Formula  Space group  System  lab value  Theory  Remark  Result
cubic gallium(III) nitride  -  -  -  DFT-PBEsol  doubtful: it includes the strain energy of another functional's geometry  total energy per atom referenced to the wurtzite (B4) structure 6.00 meV per atom
Pd3IrPt2Ge3  Pm  (010) plane strained biaxially by +3%, remaining dimensions unchanged  -  r2SCAN+rVV10  -  DOS within ~0.2 eV of EF 0.310 states/eV per atom
rutile nickel(II) fluoride  P42/mnm  under biaxial strain of +1.6% in the (001) plane  unstrained NiF2 (tetragonal, P42/mnm): ordered moment 2 μB (for Ni, 23 K)  DFT-r2SCAN  -  maximum spin magnetic moment on a single atom 1.708 μ_B; strain energy 3.139 meV per atom; mean in-plane stress (negative in compression) 2.803 GPa
GeSi2C2Sn  Cm  (100) plane strained biaxially by +1.5%, remaining dimensions unchanged  -  DFT-PBE  -  DOS within ~0.2 eV of EF 0.089 states/eV per atom; strain energy 5.781 meV per atom; mean in-plane stress (negative in compression) 4.044 GPa
Ta2TiCo9  P-3m1  -  -  EAM (force field)  -  mean atomic volume 12.5 A^3/atom
ScInN2  R-3m  -  -  DFT-PBEsol  -  lowest zone-centre optic mode frequency (negative when imaginary) 133.2 cm⁻¹; direction-averaged optical dielectric constant 9.088
WMo  Cmmm  -  -  LAK  -  DOS within ~0.2 eV of EF 0.437 states/eV per atom; average vF 7.993 10⁵ m/s
B3NPAs  P3m1  -  -  DFT-PBE  -  calculated min. direct gap 0.300 eV
HfZr2Al2N5  R-3m  -  -  PET-MAD-S 1.6 (machine-learned potential)  -  elastic stiffness c44 137.8 GPa; Poisson's ratio from the Hill-averaged bulk and shear moduli 0.244; vL (polycrystal) 7.276 km/s; vt (polycrystal) 4.233 km/s; θD from elastic constants 636.5 K
In4Te2SeS  P3m1  under biaxial strain of -1.5% in the (0001) plane  -  CHGNet 0.3.0+D3(BJ) (machine-learned potential)  doubtful: it relaxed to a cell whose proportions differ from the given one's by over 8%  strain energy 1.092 meV per atom; mean in-plane stress (negative in compression) -0.353 GPa
zinc-blende gallium(III) arsenide  F-43m  under biaxial strain of +1.5% in the (110) plane  unstrained GaAs (F-43m): volume 22.59 Å³/atom (diffraction)  GFN1-xTB (tight binding)  -  mean atomic volume 24.6 A^3/atom
HfSnS4  P-3m1  -0.8% biaxial strain in the (0001) plane  -  PBE+D3(BJ)  -  lowest zone-centre optic mode frequency (negative when imaginary) 25.61 cm⁻¹
cubic Ag2O  Pn-3m  -1.5% biaxial strain in the (001) plane, other dimensions held  unstrained Ag2O (Pn-3m): band gap 1.2 eV (approximate value)  DFT-PBEsol  doubtful: the gap is so narrow that the bands may be crossed or inverted  calculated min. direct gap 0.041 eV
NbReS4  -  two-dimensional crystal, biaxial strain ε∥ = +4.8%  -  HSE06@PBE  -  calculated min. direct gap 1.709 eV
WNb3Se7Te  P3m1  under biaxial strain of +1.5% in the (0001) plane  -  r2SCAN+D3(BJ)  -  unit-cell parameter a 3.492 Å; lattice parameter c 26.00 Å; density 6.910 g/cm3; average nearest-neighbor distance 2.608 Å; shortest bond length from Nb to its first coordination sphere 2.574 Å; distance from niobium to the furthest atom in its first coordination sphere 2.792 Å
zinc-blende AlP  F-43m  +1.6% biaxial strain in the (111) plane, other dimensions held  unstrained AlP (zincblende, F-43m): band gap 2.45 eV (298 K, indirect)  GW (G0W0 from PBE)  -  calculated electronic band gap 2.31 eV
Ga2AlN3  P-3m1  -  -  PET-OMat-S (machine-learned potential)  -  mean atomic volume 9.3 A^3/atom
Mn2SSe  R-3m  under biaxial strain of +1.5% in the (0001) plane  -  DFT-r2SCAN  -  maximum spin magnetic moment on a single atom 4.362 μ_B; strain energy 3.532 meV per atom; mean in-plane stress (negative in compression) 2.145 GPa
alpha-gallium(III) oxide  -  uniaxially strained by -1% along [0001]  unstrained Ga2O3 (C2/m): volume 10.44 Å³/atom (273 K, diffraction)  DFT-PBEsol  -  mean atomic volume 9.6 A^3/atom
Au2GaAl3  Pmmm  6 GPa  -  DFT-PBEsol  doubtful: it relaxed to a cell whose proportions differ from the given one's by over 8%  mean atomic volume 17.8 A^3/atom
RuNiAl3  I4mm  -  -  DFT-PBEsol  doubtful: it includes the strain energy of another functional's geometry  formation enthalpy -0.59 eV/atom
CaScFe4  F-43m  -  -  MACE-MPA-0 (machine-learned potential)  -  bulk elastic modulus 91 GPa
HfO2  P42/nmc  -  HfO2 (P21/c): shear modulus 109.2 GPa (powder, sonic resonance at room temperature); HfO2 (monoclinic, P21/c): Young's modulus 240 GPa (298 K)  DFT-PBEsol  doubtful  polycrystalline shear modulus in the Voigt-Reuss-Hill approximation 77.91 GPa; Hill-averaged Young's modulus 207.7 GPa
antiperovskite Co3SnC  -  under biaxial strain of +1.2% in the (001) plane  -  DFT-PBE  -  net spin moment 0.38 Bohr magnetons per atom